First-principles data

MACE-MPA-0 (machine-learned potential) predicts that ordered Sn0.4Si0.6 (space group R-3m) has a volume of 26.0 Å³ per atom. TPSS gives Sn2PbSi (space group P-4m2) (on the lattice of Sn2GeSi) a calculated band gap of 0.00 eV. DFT (PBE) gives Sc2AlGaO6 (space group Cm) (-2.4% biaxial strain in the (010) plane) an energy relative to the unstrained cell of 15.07 meV/atom and a mean in-plane stress, positive in tension of -8.710 GPa. DFT (PBEsol) gives a free-standing 2D crystal of Sn2TiS3Se3 (uniaxially strained by +0.5% along a shortest lattice vector) (remark: doubtful) a work function of 5.95 eV. GW (G0W0@PBE) gives rock-salt LiCl (space group Fm-3m) a calculated band gap of 9.05 eV. As measured, LiCl (Fm-3m) has a band gap of 9.4 eV (NaCl structure). PBE+D3(BJ) predicts that Pb2CGe (space group P3m1) has a density of states within about 0.2 eV of the Fermi level of 0.312 states/eV per atom. DFT (r2SCAN) gives NbWSe2Te2 (space group P3m1) a calculated band gap of 0.00 eV. DFT (PBEsol) predicts that Rh2CuO4 (space group Fd-3m) (-0.5% (001) biaxial strain) has a largest spin moment on one atom of 0.207 μB, an energy relative to the unstrained cell of 0.168 meV/atom and a mean in-plane stress, positive in tension of -0.305 GPa. Experiment gives Rh2CuO4 (I41/amd) an ordered moment of 0.56 μB (for Cu, reduced by quantum fluctuations, at 4 K, by neutron diffraction, on a powder). SevenNet-l3i5 (machine-learned potential) predicts that ordered In0.5Ga0.5P0.75Sb0.25 (space group Cm) (remark: without LO-TO splitting) has a highest zone-center phonon of 323 cm⁻¹. TPSS gives PbSi5C5Sn (space group P3m1) (remark: doubtful) a density of states within about 0.4 eV of the Fermi level of 0.153 states/eV per atom. DFT (PBE) gives a sheet of NbS2 a mean distance to the nearest neighbour of 2.482 Å, a height between the outermost atoms of 3.080 Å, a lattice constant a of 3.375 Å, a lattice constant b of 5.842 Å and a mean distance from the Nb site to its 8 nearest neighbours of 2.706 Å. RPBE gives FeRuBi2O6 (space group Cm) a magnetic moment of 0.58 μB per atom. DFT (PBEsol) gives Ti2Sc2O7 (space group C2/m) (-0.75% (010) biaxial strain) a volume of 12.9 Å³ per atom. DFT (PBEsol) gives TiZrHfN3 (space group Imm2) (+0.8% uniaxial deformation along [100]) a volume of 11.0 Å³ per atom. DFT (PBEsol) gives Sc2BiAlO6 (space group R3) an electron effective mass of 0.78 electron masses. DFT (PBEsol) predicts that a free-standing 2D crystal of Bi3SbSe6 has an ionization energy of 5.77 eV. MACE-MPA-0+D3(BJ) (machine-learned potential) gives ordered In0.25Ga0.25Al0.5P (space group P-42m) a formation energy of -0.42 eV per atom. HSE06@PBE gives AuKS5 (space group Ibam) (+2.4% shear deformation between [010] and [001]) a calculated smallest direct gap of 2.702 eV. DFT (PBE) predicts that HfZr2NbO8 (space group Pmm2) has a formation energy of -3.11 eV per atom. DFT (PBEsol) gives SrSi2 (space group P-3m1) (remark: doubtful) a mean Fermi velocity of 6.230 10⁵ m/s. hybrid DFT (HSE06) gives zinc blende AlN a calculated band gap of 4.57 eV. Measurements on it find a band gap of 5.34 eV (zinc blende, indirect). PET-OMat-S (machine-learned potential) predicts that MnFe3PdNi3 (space group P4mm) (+0.5% uniaxial strain along [110]) has a volume of 12.2 Å³ per atom. DFT (PBEsol) gives In3Au2Sb (space group R3m) (+2% (0001) biaxial strain) a strain normal to the (0001) plane of -2.531 %. DFT (PBEsol) gives CrP (space group P-6m2) a volume of 11.9 Å³ per atom. Measurements on CrP (Pnma) find a volume of 12.47 Å³/atom (diffraction). DFT (PBEsol) predicts that ordered SnS0.25Se0.75 (space group Pmmm) has a formation energy of -0.45 eV per atom. LDA (VWN) gives NbMoN2 (space group P4/mmm) (at the lattice parameters of ZrNbN2) a calculated band gap of 0.00 eV. MACE-MPA-0 (machine-learned potential) gives ZrSiS (space group P4/nmm) a volume of 16.8 Å³ per atom. When ZrSiS (P4/nmm) is measured, the volume is 16.95 Å³/atom (diffraction). MACE-MPA-0+D3(BJ) (machine-learned potential) predicts that Ga2InN3 (space group Imm2) has an elastic Debye temperature of 491.9 K. DFT (PBEsol) gives ordered GeZr0.5Ti0.5O3 (space group Pmm2) (remark: doubtful) a hole mass (harmonic mean over directions) of 0.636 m_e. GLLB-SC predicts that ordered Ge0.75Si0.25O2 (space group Immm) has a hole mass (harmonic mean over directions) of 1.428 m_e. PET-MAD-S 1.6 (machine-learned potential) predicts that ordered Hf0.5Zr0.5SiO4 (space group I-4) (-1% uniaxial deformation along [001]) has an energy relative to the unstrained cell of 0.836 meV/atom and a uniaxial stress, positive in tension of -2.808 GPa. DFT (PBEsol) predicts that a free-standing 2D crystal of ordered Zn0.5Hg0.5Br2 (both in-plane lattice constants changed by +2.4%) has an ionization energy of 6.89 eV.